Calculated properties

1. orthorhombic ISbSe (Pnma, No. 62): B3LYP (remark: it relaxed far from the starting structure) volume 45.4 Å³ per atom; vs experiment: volume 31.15 Å³/atom (diffraction)
2. chalcopyrite P2SnZn: PBE+D3 volume 22.4 Å³ per atom